Computed values

We ran GGA-PBE on monoclinic CaSO₃ in P2₁/m and found that its crystallographic density Dx is 3.03 g cm⁻³, its formation energy ΔEcp relative to the most competing phases is 85 meV atom⁻¹ and its cohesive energy of the solid is 4.97 eV per atom.
We ran r2SCAN+U on Lu2Mn6O9 in Cmc21 and found that its crystallographic density Dx is 6.93 g cm⁻³.
We ran r²SCAN on BaInSn in P63/mmc and found that its crystallographic density Dx is 5.87 g cm⁻³, its formation energy ΔEcp relative to the most competing phases is -27 meV atom⁻¹, its cohesive energy of the solid is 3.27 eV per atom and its density of states at the Fermi level is 0.21 per eV per atom.
When orthorhombic CsCdI₃ in Fmmm is calculated with HSE, the calculated VBM–CBM gap is 4.4 eV.
We ran r²SCAN on monoclinic Lu₂ReO₅ in C2/m and found that its largest atom-resolved magnetic moment is 0.76 μB, its magnetization is 0.00 T and its E(lowest non-FM order) − E(FM) is -117 meV per magnetic atom.
We ran HSE on rhombohedral CsPbF₃ and found that its V/N is 23 Å3/atom. When it is measured, the volume is 21.84 Å³/atom (diffraction).
When CaRh3B2 in P6/mmm is calculated with r²SCAN, the modulus of volume elasticity is 207 GPa, the modulus of rigidity (G) is 112 GPa and the modulus of elasticity is 284 GPa.
We ran r2SCAN+U on orthorhombic MnWCl₅ in C222₁ and found that its calculated Eg (direct) is 3.58 eV.